Calculated properties

Cs2SnBr4I2 (No. 139) by HSE12 → calculated smallest direct gap 2.263 eV [measured: Cs2SnBr4I2 (alloy, Fm-3m): band gap 1.63 eV (film, from diffuse reflectance spectra)]